Calculated properties

monoclinic In4Al3P6As [Cm] by DFT (r2SCAN) → average volume per atom 24 Å^3/atom
trigonal InAl2NAs2 [P3m1] by DFT (PBEsol) → average volume per atom 20 Å^3/atom
trigonal InAlPAs [P3m1] by GFN1-xTB (tight binding) → average volume per atom 24 Å^3/atom
tetragonal Ca2CuIn [P4/mmm] by DFT (r2SCAN) → average volume per atom 25 Å^3/atom
trigonal Sc2AgGa3 [P3m1] by DFT (PBEsol) → average volume per atom 18 Å^3/atom
trigonal ZnAl2SnO6 [P-3m1], (0001)-plane biaxial strain: +2.4% by r²SCAN+D3(BJ) → average volume per atom 11 Å^3/atom
tetragonal CuBiS2 [I-42d] by hybrid DFT (HSE06) → average volume per atom 25 Å^3/atom [experimental value: CuBiS2 (Pnma): volume = 21.81 Å³/atom (diffraction)]
rhombohedral La2Te2S [R-3m] by HSE06+D3(BJ) → average volume per atom 33 Å^3/atom